First-principles data

When BaMgO$_4$Si in No. 173 is calculated with HSE06 hybrid DFT, the calculated min. direct gap is 5.90 eV and the bandgap calculated with spin–orbit coupling (SOC) is 5.90 eV.

We ran HSE06 hybrid DFT on Li4FeNbO6 in C2 and found that its calculated min. direct gap is 3.83 eV.

We ran HSE06 hybrid DFT on Cl$_3$I$_3$Ru$_2$ in No. 6 and found that its calculated min. direct gap is 0.89 eV, its bandgap calculated with spin–orbit coupling (SOC) is 0.79 eV and its calculated SOC-corrected minimum direct gap is 0.87 eV.

We ran HSE06 hybrid DFT on potassium silver aluminum fluoride (KAgAlF$_6$) in No. 5 and found that its calculated min. direct gap is 2.66 eV.

When cubic Pb2ScTaO6 in Fm-3m is calculated with HSE06 hybrid DFT, the calculated min. direct gap is 3.65 eV, the bandgap calculated with spin–orbit coupling (SOC) is 3.26 eV and the calculated SOC-corrected minimum direct gap is 3.26 eV.

We ran HSE06 hybrid DFT on silver indium gallium telluride (Ag$_2$InGaTe$_4$) in No. 82 and found that its calculated min. direct gap is 1.13 eV, its bandgap calculated with spin–orbit coupling (SOC) is 0.90 eV and its calculated SOC-corrected minimum direct gap is 0.90 eV. Experiment gives AgGa0.5In0.5Te2 (alloy, I-42d) a band gap of 1.16 eV (film, 295 K, optical absorption edge) and a band gap of 1.12 eV (film, 295 K, optical absorption edge).

When strontium cerium platinum oxide (Sr$_2$CePtO$_6$) in No. 14 is calculated with HSE06 hybrid DFT, the calculated min. direct gap is 3.31 eV, the bandgap calculated with spin–orbit coupling (SOC) is 3.01 eV and the calculated SOC-corrected minimum direct gap is 3.08 eV.

We ran HSE06 hybrid DFT on F$_6$H$_2$Ir in No. 14 and found that its calculated min. direct gap is 2.26 eV.

When strontium magnesium bismuth iodide (SrMgBiI) in No. 166 is calculated with r2SCAN+rVV10, the calculated min. direct gap is 1.87 eV and the bandgap calculated with spin–orbit coupling (SOC) is 1.12 eV.

When tantalum ruthenium germanide (Ta$_2$Ru$_3$Ge$_2$) in No. 160 is calculated with HSE06 hybrid DFT, the calculated min. direct gap is 1.78 eV, the bandgap calculated with spin–orbit coupling (SOC) is 0.87 eV and the calculated SOC-corrected minimum direct gap is 1.69 eV.

We ran r2SCAN+rVV10 on Sn2AsP in R3m and found that its calculated min. direct gap is 1.31 eV and its bandgap calculated with spin–orbit coupling (SOC) is 0.63 eV.

We ran HSE06 hybrid DFT on strontium uranium neptunium oxide (Sr$_2$UNpO$_6$) in No. 14 and found that its calculated min. direct gap is 2.19 eV.

When B$_3$LiN$_6$Sr$_4$ in No. 229 is calculated with HSE06 hybrid DFT, the calculated min. direct gap is 4.17 eV and the bandgap calculated with spin–orbit coupling (SOC) is 3.20 eV.

When Br$_3$GeNa in No. 161 is calculated with r2SCAN+rVV10, the calculated min. direct gap is 2.40 eV.

We ran HSE06 hybrid DFT on yttrium zinc sulfide (Y$_2$ZnS$_4$) in No. 62 and found that its calculated min. direct gap is 3.38 eV and its bandgap calculated with spin–orbit coupling (SOC) is 3.36 eV.

We ran r2SCAN+rVV10 on cesium strontium bromide (CsSr$_2$Br$_5$) in No. 71 and found that its calculated min. direct gap is 4.52 eV.

When C$_5$H$_{11}$GdO$_8$ in No. 11 is calculated with HSE06 hybrid DFT, the calculated min. direct gap is 6.89 eV.

When Cl$_6$H$_8$MnN$_2$ in No. 87 is calculated with HSE06 hybrid DFT, the calculated min. direct gap is 1.92 eV.

When lanthanum iron nitride (LaFeN$_3$) in No. 11 is calculated with HSE06 hybrid DFT, the calculated min. direct gap is 0.41 eV.

We ran r2SCAN meta-GGA on IKO$_3$ in No. 161 and found that its calculated min. direct gap is 3.32 eV and its bandgap calculated with spin–orbit coupling (SOC) is 3.10 eV. In experiments on IKO3 (P1), the optical gap is 4.02 eV (single crystal, 298 K, optical absorption edge).

When CsPb2GaF8 in P-1 is calculated with HSE06 hybrid DFT, the calculated min. direct gap is 5.72 eV, the bandgap calculated with spin–orbit coupling (SOC) is 5.40 eV and the calculated SOC-corrected minimum direct gap is 5.40 eV.

We ran HSE06 hybrid DFT on rubidium strontium thorium oxide (Rb$_2$SrThO$_4$) in No. 10 and found that its calculated min. direct gap is 4.50 eV, its bandgap calculated with spin–orbit coupling (SOC) is 4.36 eV and its calculated SOC-corrected minimum direct gap is 4.39 eV.

When CuIrS$_4$Si in No. 74 is calculated with HSE06 hybrid DFT, the calculated min. direct gap is 2.06 eV, the bandgap calculated with spin–orbit coupling (SOC) is 2.06 eV and the calculated SOC-corrected minimum direct gap is 2.06 eV.

We ran r2SCAN+rVV10 on TiKPSe5 in C2/m and found that its calculated min. direct gap is 1.16 eV.

We ran HSE06 hybrid DFT on NNb$_2$O$_5$Y in No. 1 and found that its calculated min. direct gap is 3.64 eV and its bandgap calculated with spin–orbit coupling (SOC) is 3.63 eV.

When C$_8$H$_{16}$CuF$_6$N$_4$O$_4$V in No. 13 is calculated with HSE06 hybrid DFT, the calculated min. direct gap is 3.31 eV.

When uranium plutonium oxide (UPuO$_4$) in No. 166 is calculated with r2SCAN+U, the calculated min. direct gap is 0.50 eV and the bandgap calculated with spin–orbit coupling (SOC) is 0.10 eV.

We ran r2SCAN meta-GGA on lithium lutetium tungsten oxide (LiLuW$_2$O$_8$) in No. 13 and found that its calculated min. direct gap is 4.15 eV and its bandgap calculated with spin–orbit coupling (SOC) is 3.97 eV.

We ran r2SCAN+rVV10 on CsAuSiS3 in C2/m and found that its calculated min. direct gap is 2.55 eV and its bandgap calculated with spin–orbit coupling (SOC) is 2.15 eV.

We ran r2SCAN meta-GGA on lead zirconium titanium oxide (Pb$_2$ZrTiO$_6$) in No. 8 and found that its calculated min. direct gap is 3.21 eV and its bandgap calculated with spin–orbit coupling (SOC) is 3.00 eV.

When C$_7$H$_8$N$_2$O$_4$S in No. 2 is calculated with r2SCAN+rVV10, the calculated min. direct gap is 2.33 eV.

We ran HSE06 hybrid DFT on SrMgH4 in Cmc21 and found that its calculated min. direct gap is 4.25 eV and its bandgap calculated with spin–orbit coupling (SOC) is 3.70 eV.